Hg2TaV2S6 [P-1] by r2SCAN+rVV10 => V<sub>zz</sub> at the Hg nucleus 22.4 ×10²¹ V/m², EFG asymmetry (Hg) 0.95, unsigned quadrupole coupling constant (QCC) of Hg 210 MHz, maximum mercury nuclear quadrupole resonance (NQR) frequency 120 MHz
Ba2YbTaO6 [R-3] by r2SCAN shifted to the HSE06 gap => long-wavelength index of refraction 1.87, high-frequency dielectric constant 3.50, refractive index at a wavelength of 589 nm 1.89, long-wavelength refractive-index anisotropy 0.001, birefringence at a wavelength of 589 nm 0.001, Abbe number 66
CoRh<sub>6</sub>Ir<sub>5</sub> intermetallic [Immm] by r2SCAN meta-GGA => EFG asymmetry (Co) 0.19
CsEu<sub>2</sub>F<sub>7</sub> (cesium europium fluoride) [C2/m] by r2SCAN meta-GGA => average Bader volume of Cs 36.1 Å^3, average Bader volume of Eu 14.8 Å^3, average Bader volume of F 16.7 Å^3
MgCdTe<sub>2</sub> (magnesium cadmium telluride) [I-42d], native Cd interstitial (Cd<sub>i</sub>) by r2SCAN+rVV10 with HSE06 band edges (remark: further charges may be stable) => (+2/0) transition level above the valence band 1.63 eV, (+2/0) transition level below the conduction band 0.82 eV
full-Heusler Ru<sub>2</sub>TiSi by GW (G0W0 from HSE06) => calculated E<sub>gap</sub> 0.42 eV; vs experiment: band gap = 0.24 eV (polycrystal)
Mg<sub>3</sub>In<sub>2</sub>Se<sub>6</sub> (magnesium indium selenide) [R3] by r2SCAN+rVV10 and r2SCAN => polaronic hole mass 1.6 m0
Co<sub>5</sub>Pt intermetallic [P4/mmm] by r2SCAN meta-GGA => K/G 2.24